Simulation summary

Compound	Space group	Method	Result	experiment
LaAuIn	P-62m, #189	MACE-MPA-0 (machine-learned potential)	modulus of rigidity (Hill average) 28.07 GPa; E_VRH 73.63 GPa; stiffness matrix element C11 94.64 GPa; stiffness matrix element C12 38.16 GPa; stiffness matrix element C13 57.93 GPa; stiffness matrix element C33 92.08 GPa	-
Ta2TiNbV2C4	Pm, #6	MACE-MPA-0 (machine-learned potential)	modulus of rigidity (Hill average) 110.0 GPa; E_VRH 288.3 GPa; Poisson's ratio (Hill) 0.310; polycrystalline longitudinal sound velocity 6.625 km/s; S-wave velocity of the polycrystalline material 3.474 km/s; Debye temperature from elastic constants 506.8 K	-
Ga5SbP2As4	R3	MACE-MPA-0 (machine-learned potential)	modulus of rigidity (Hill average) 21.12 GPa; E_VRH 56.20 GPa; stiffness matrix element C11 82.36 GPa; stiffness matrix element C12 42.43 GPa; stiffness matrix element C13 37.70 GPa; stiffness matrix element C33 96.78 GPa	-
Mg2Pd3O8	P63mc, #186	PET-OMAD-S (machine-learned potential)	modulus of rigidity (Hill average) 52.64 GPa; E_VRH 139.3 GPa; stiffness matrix element C11 267.2 GPa; stiffness matrix element C12 132.7 GPa; stiffness matrix element C13 86.52 GPa; stiffness matrix element C33 133.8 GPa	-
SrCaCo2O4	I4/mmm, #139	SevenNet-0 (machine-learned potential)	modulus of rigidity (Hill average) 39.14 GPa; E_VRH 102.9 GPa; stiffness matrix element C11 220.2 GPa; stiffness matrix element C12 60.84 GPa; stiffness matrix element C13 42.72 GPa; stiffness matrix element C33 130.1 GPa	-
W3MoSe8	P-6m2, #187	rVV10	modulus of rigidity (Hill average) 33.14 GPa; E_VRH 81.74 GPa; stiffness matrix element C11 172.4 GPa; stiffness matrix element C12 38.66 GPa; stiffness matrix element C13 14.09 GPa	-
In2PAs	Pca21, #29	PET-MAD-S 1.6 (machine-learned potential)	modulus of rigidity (Hill average) 32.39 GPa; E_VRH 82.16 GPa; Poisson's ratio (Hill) 0.268; estimated Vickers hardness (empirical correlation) 4.890 GPa; polycrystalline longitudinal sound velocity 4.274 km/s; S-wave velocity of the polycrystalline material 2.405 km/s	-
CoCu	P63/mmc, #194	EAM (force field)	modulus of rigidity (Hill average) 65.64 GPa; E_VRH 171.9 GPa; stiffness matrix element C11 239.2 GPa; stiffness matrix element C12 123.8 GPa; stiffness matrix element C13 84.03 GPa; stiffness matrix element C33 290.9 GPa	-
Zn2HfGeO6	R3, #146	SevenNet-l3i5+D3(BJ) (machine-learned potential)	modulus of rigidity (Hill average) 84.73 GPa; E_VRH 222.5 GPa; stiffness matrix element C11 340.9 GPa; stiffness matrix element C12 161.1 GPa; stiffness matrix element C13 133.7 GPa; stiffness matrix element C33 266.1 GPa	-
rock-salt ScN	Fm-3m	DFT (LDA)	modulus of rigidity (Hill average) 171.4 GPa; E_VRH 408.0 GPa; stiffness matrix element C11 442.5 GPa; stiffness matrix element C12 107.9 GPa; stiffness matrix element C44 174.2 GPa; Poisson's ratio (Hill) 0.190	-
cubic Y2O3	-	r2SCAN+D3(BJ)	modulus of rigidity (Hill average) 66.32 GPa; E_VRH 173.6 GPa; stiffness matrix element C11 225.0 GPa; stiffness matrix element C12 115.0 GPa; stiffness matrix element C44 75.16 GPa	shear modulus = 67 GPa, Young's modulus = 173 GPa, C11 = 224 GPa (cubic), C12 = 112 GPa (cubic), C44 = 74.6 GPa (cubic)
Fe2CoMn	R-3m, #166	MEAM (force field)	modulus of rigidity (Hill average) 53.43 GPa; E_VRH 145.6 GPa; stiffness matrix element C11 263.8 GPa; stiffness matrix element C12 134.5 GPa; stiffness matrix element C13 121.5 GPa; stiffness matrix element C33 304.1 GPa	-
AlBa2NbO6	P4/mmm, #123	MACE-MPA-0 (machine-learned potential)	modulus of rigidity (Hill average) 92.08 GPa; E_VRH 227.7 GPa; stiffness matrix element C11 272.4 GPa; stiffness matrix element C12 93.01 GPa; stiffness matrix element C13 96.51 GPa; stiffness matrix element C33 193.7 GPa	-
Y2ScInN4	I-4m2	PET-MAD-S 1.6+D3(BJ) (machine-learned potential)	modulus of rigidity (Hill average) 116.7 GPa; E_VRH 287.5 GPa; stiffness matrix element C11 330.1 GPa; stiffness matrix element C12 88.75 GPa; stiffness matrix element C13 108.8 GPa; stiffness matrix element C33 334.5 GPa	-
Ge5HfN8	Pm, #6	PET-OMat-S (machine-learned potential)	modulus of rigidity (Hill average) 41.07 GPa; E_VRH 112.9 GPa	-
Mg3Zn4O7	Imm2, #44	MACE-MPA-0+D3(BJ) (machine-learned potential)	modulus of rigidity (Hill average) 42.39 GPa; E_VRH 114.9 GPa; Poisson's ratio (Hill) 0.355; polycrystalline longitudinal sound velocity 6.546 km/s; S-wave velocity of the polycrystalline material 3.102 km/s; Debye temperature from elastic constants 453.6 K	-